Computed values

USeTe (Pnma) | PBEsol+SOC | magnetization M: 0.54 μ_B/atom [measured: saturation moment per atom = 0.54 μB (magnetisation)]
YCuSi (P63/mmc), Al replacing Si, 1 in every 8 substituted | r²SCAN | mean density of states in a window of roughly ±0.4 eV centred on EF: 0.406 states/eV per atom
Mn4GaAl (Cmmm), (100) surface, 7.8 Å film | GGA-PBEsol (remark: doubtful) | magnetization M: 0.01 μ_B/atom
Hf4Bi3Sb5 (Fmm2) | PET-MAD-S 1.6 (machine-learned potential) | B0: 87 GPa
Hf4NbS10 (C2/m), Sb replacing S (site 3 of 5), 1 in every 30 substituted | r²SCAN+D3(BJ) (remark: doubtful: the cells may differ in a second way, such as a distortion that only some of them made, so their differences needn't come from the stated change) | substitution energy E_sub: 2.66 eV
Hf2TaMoSi2 (Pmc21), neutral Mo-on-Hf antisite defect (9-fold site), 24-site supercell, all Δμ = 0 relative to the elemental phases | r²SCAN+SOC | defect formation enthalpy ΔHf: 1.93 eV
CrPd14Ag (P4/mmm), neutral Pd-site vacancy (site 1 of 5), calculated in a cell of 32 atoms | SCAN+rVV10 (remark: doubtful) | total spin moment ms of the cell: 0.608 μB
Ta2Nb2As5P3 (Cm), neutral P-site vacancy (next to 3 As, 3 Nb and 2 Ta), 36-site supercell, all Δμ = 0 relative to the elemental phases | r²SCAN+SOC (remark: doubtful: it includes the strain energy of another functional's geometry) | defect formation enthalpy ΔHf: 2.74 eV
Fe4Ni5, thin film exposing the (100) face, slab thickness ca. 11 Å, Miller indices {110} in the underlying cubic lattice, Co substitution at the outermost Fe positions | GGA-PBEsol | mean density of states in a window of roughly ±0.2 eV centred on EF: 1.016 states/eV per atom | spin polarization near EF: -64.06 % | largest local magnetic moment (spin contribution): 2.741 μB
BaFeTeO6(11-20) slab (P312), film thickness 5.1 Å | GGA-PBEsol | magnetization M: 0.44 μ_B/atom
RuRhZnSn (F-43m), neutral Sn-on-Rh antisite, 32-atom cell | r²SCAN | mean outward relaxation of the nearest neighbours around the defect: 0.138 Å | largest atomic shift in the host crystal: 0.151 Å
SrPbSe2(110) slab (P4/mmm), film thickness 15.4 Å | LDA | CBM depth below vacuum: 3.69 eV
CaLaPdCu (Pm) | GGA-PBEsol | Debye temperature ΘD from the average sound velocity: 216.0 K
IrPt, thin film exposing the (001) face, thickness t ≈ 8 Å | HSE | mean density of states in a window of roughly ±0.2 eV centred on EF: 0.851 states/eV per atom
HfTa2WC4 (R3m), vanadium replacing Hf (site 1 of 2), doped with 16.7% vanadium | r²SCAN | cell parameter a: 3.156 Å | length of lattice vector c: 61.82 Å | average distance from the dopant site to its 6 nearest neighbors: 2.230 Å | volume change per atom: -0.738 %
HRhS2, P replacing S (4-fold site) in a sheet, 1 in every 16 substituted | r²SCAN (remark: doubtful) | WF: 5.60 eV
KFeSe2 (C2/c), Ti replacing Fe, 1 in every 8 substituted | r²SCAN | total spin moment ms of the cell: 4.001 μB | largest local magnetic moment (spin contribution): 3.383 μB
Sc2Hf3N4 (P-3m1) | BEEF-vdW (remark: doubtful: it includes the strain energy of another functional's geometry) | formation energy per atom: -1.65 eV atom⁻¹
zircon lutetium orthovanadate, Cd replacing Lu, 1 in every 8 substituted | DD-r²SCANH | total spin moment ms of the cell: 1 μB | largest local magnetic moment (spin contribution): 0.091 μB
CsScS2 (R-3m), Mg replacing Sc, 1 in every 7 substituted | HSE | calculated maximum gap around the Fermi energy: 2.694 eV | calculated ε(lowest unoccupied) − ε(highest occupied): 0.000 eV
Sc4PS4 (I4/m), neutral Sc-site vacancy, calculated in a cell of 36 atoms | LDA | mean density of states in a window of roughly ±0.4 eV centred on EF: 0.203 states/eV per atom
hcp silver(10-11) slab, film thickness 4.4 Å | PET-OMAD-S (machine-learned potential) | surface energy per unit area: 1.09 J/m² [measured: Ag (Fm-3m): mean surface energy = 1.14 J/m² (crystal-vapour)]
Co4Zn(101) slab (I4/m), film thickness 8.9 Å | GGA-PBEsol | WF: 4.32 eV
YHOS (P21/m) | r²SCAN | formation energy per atom: -2.30 eV atom⁻¹